Cs2Pd3(P2O7)2 (Cmc21): calculated and measured properties

Volume
- expt.: 16.75 Å³/atom (298 K, diffraction)
- calculated, DFT-r2SCAN: 17.11 Å³/atom